DFT results

When rhombohedral MgBi₂Te₄ (space group R-3m) is calculated with hybrid DFT (HSE06), the calculated band gap is 0.99 eV.

When monoclinic CrAlO₃ (space group C2/c) is calculated with r²SCAN+U, the calculated band gap is 2.88 eV.

When TeO2 (α, P41212) is measured, the optical gap is 3.75 eV. When orthorhombic TeO₂ (space group P2₁2₁2₁) is calculated with hybrid DFT (HSE06), the calculated band gap is 4.07 eV.

We ran r²SCAN+rVV10 on hexagonal Bi₃Sn₉Ba₄ (space group P6₃/mmc) and found that its calculated band gap is 0.00 eV.

We ran DFT (r2SCAN) on triclinic Pb₃Hg₈ (space group P-1) and found that its calculated band gap is 0.00 eV.

As measured, ZnTe0.5S0.5 (alloy) has a band gap of 2.36 eV. When monoclinic ordered ZnTe₀.₅S₀.₅ (space group Cm) is calculated with HSEsol, the calculated band gap is 2.06 eV.

When monoclinic ZnAg₂SiTe₂S₂ (space group C2) is calculated with hybrid DFT (HSE06), the calculated band gap is 1.64 eV.

Experiment gives BaCu2SnSe4 (Ama2) a band gap of 1.8 eV. When BaCu2SnSe4 (space group Ama2) is calculated with DD-RSH-CAM with spin-orbit coupling, the calculated band gap is 1.99 eV.

We ran hybrid DFT (HSE06) on rhombohedral ScBiO₃ (space group R3c) and found that its calculated band gap is 4.24 eV.

When rhombohedral AlScO₃ (space group R-3) is calculated with DFT (r2SCAN), the calculated band gap is 5.03 eV.

We ran hybrid DFT (HSE06) on monoclinic V₃Sc₂O₈ (space group C2) and found that its calculated band gap is 1.50 eV.

We ran hybrid DFT (HSE06) on hexagonal CaP (space group P-62m) and found that its calculated band gap is 1.00 eV.

When rhombohedral IrY₆O₁₂ (space group R-3) is calculated with hybrid DFT (HSE06), the calculated band gap is 2.20 eV.

We ran hybrid DFT (HSE06) on orthorhombic MnY₂S₄ (space group Cmc2₁) and found that its calculated band gap is 2.11 eV.

When tetragonal Zn₂OSe (space group I-42d) is calculated with hybrid DFT (HSE06), the calculated band gap is 1.76 eV.

In the lab, Na3PS4 (P-421c) shows a band gap of 4.05 eV (powder, UV-vis diffuse reflectance). When tetragonal Na₃PS₄ is calculated with hybrid DFT (HSE06), the calculated band gap is 3.38 eV.

We ran hybrid DFT (HSE06) on trigonal Bi₄As₂Se₃ (space group P-3m1) and found that its calculated band gap is 0.79 eV.

We ran hybrid DFT (HSE06) on monoclinic Hg₃SeS₂ (space group Cc) and found that its calculated band gap is 0.15 eV.

When tetragonal CoYBC (space group P4/nmm) is calculated with DFT (r2SCAN), the calculated band gap is 0.00 eV.

We ran DFT (r2SCAN) on monoclinic Ta₅ZrC₆ (space group C2/m) and found that its calculated band gap is 0.00 eV.

When W2CuBiO8 (P-1) is measured, the smallest direct gap is 1.97 eV (triclinic, powder, steady-state photoluminescence). When triclinic W₂CuBiO₈ (space group P-1) is calculated with hybrid DFT (HSE06), the calculated band gap is 2.28 eV.

We ran PBE0 on tetragonal Zr₃SiO₈ (space group I-42m) and found that its calculated band gap is 6.47 eV.

We ran DD-r²SCANH on ErYAl2O6 (space group Pmc21) (remark: 4f levels left out) and found that its calculated band gap is 8.83 eV.

We ran hybrid DFT (HSE06) on TmAgO2 (space group R-3m) (remark: 4f levels left out) and found that its calculated band gap is 3.65 eV.